EuRh3B2 (P6/mmm): theory against experiment

Volume. Calculations give 13.3 Å³/atom with r2SCAN and 13.49 Å³/atom with PBE. Experiment gives 13.03 Å³/atom (diffraction) and 13.16 Å³/atom (diffraction).